| crystal | symmetry | case | functional | remark | result | experiment |
|---|---|---|---|---|---|---|
| FeB-type hafnium monosilicide | - | under biaxial strain of +2.4% in the (100) plane, other dimensions fixed | GGA-PBEsol | - | density of states N(E) averaged over approximately E$_F$ ± 0.2 eV 0.227 states/eV per atom; direction-averaged in-plane stress σ$_{ip}$ (positive for tension) 8.184 GPa | - |
| monoclinic VP$_2$O$_7$ | P2$_1$/c, no. 14 | biaxial ε$_∥$ = -2.4%, (001) plane | PET-OMat-S (machine-learned potential) | - | atomic volume 13.0 Å^3/atom | unstrained VP2O7 (P21): volume = 12.38 Å³/atom (diffraction) |
| BaCaTi2O6 | P4/mmm | at 12 GPa | GGA-PBE | doubtful | harmonic mean of the directional hole effective masses 1.178 m_e | - |
| rhombohedral V$_5$CN$_4$ | R-3m, no. 166 | at 9 GPa | r²SCAN | - | density of states N(E) averaged over approximately E$_F$ ± 0.2 eV 0.700 states/eV per atom | - |
| hexagonal Ag2O | P-3m1 | +4.5% biaxial strain in the (0001) plane, other dimensions held | r²SCAN | without LO-TO splitting | highest-frequency Γ mode without LO–TO splitting 264 cm-1 | unstrained Ag2O (Pn-3m): highest zone-centre phonon = 540 cm⁻¹ (powder, 300 K, far-infrared absorption) |
| SnS2 | - | sheet, +4.5% biaxial strain in its plane | r²SCAN | - | mean nearest-neighbour distance 2.622 Å; out-of-plane distance between the outermost atoms 2.809 Å; minimum first-shell distance around Sn 2.622 Å; longest Sn bond length in the first coordination shell 2.622 Å | - |
| tetragonal AgCuMnF$_6$ | P4$_2$nm, no. 102 | - | PBE+U | - | cell length a 4.932 Å; c-axis length 9.931 Å | - |
| Pb2ZrHfO6 | R3m | - | GGA-PBE | - | atomic volume 14.9 Å^3/atom | - |
| HfZrC2 | P4/mmm | -4.5% uniaxial strain along [100], other dimensions held | rSCAN | - | computed electronic band gap 0.00 eV | - |
| LiNbO3-type magnesium titanium trioxide | R3c, no. 161 | - | SevenNet-0 (machine-learned potential) | - | Hill shear modulus 64.36 GPa; isotropic Young's modulus in the Voigt–Reuss–Hill (VRH) scheme 169.1 GPa; single-crystal elastic constant C11 270.8 GPa; single-crystal elastic constant C12 119.2 GPa; single-crystal elastic constant C13 88.94 GPa; single-crystal elastic constant C33 234.8 GPa | - |
| monoclinic magnesium metasilicate | C2/m, no. 12 | - | revPBE+D3(BJ) | - | atomic volume 10.1 Å^3/atom | MgSiO3 (Pbca): volume = 10.42 Å³/atom (diffraction) |
| trigonal Au$_3$Bi$_3$In$_2$Sn | P3m1, no. 156 | under biaxial strain of +3% in the (0001) plane, other dimensions fixed | GGA-PBE | doubtful | energy difference ΔE with respect to the unstrained lattice 18.14 meV atom⁻¹ | - |
| orthorhombic Ba$_3$In$_2$O$_3$Se$_3$ | Imm2, no. 44 | cell parameters taken from Ba$_3$In$_2$O$_3$S$_3$ | GGA-PBEsol | - | conduction-band effective mass 0.32 m_e | - |
| tetragonal B$_2$S$_2$Te | I4$_1$md, no. 109 | - | mBJ | - | conduction-band effective mass 1.11 m_e | - |
| orthorhombic NbSiCSn | Pmm2, no. 25 | - | rev-vdW-DF2 | - | density of states N(E) averaged over approximately E$_F$ ± 0.2 eV 0.627 states/eV per atom; mean carrier speed at the Fermi energy 3.254 10⁵ m/s | - |
| Ag3Cu3Al2 | R-3m | -3.6% biaxial strain in the (0001) plane, other dimensions held | GGA-PBE | doubtful: the k-mesh, or the interpolation on it, may be too coarse | density of states N(E) averaged over approximately E$_F$ ± 0.2 eV 0.262 states/eV per atom | - |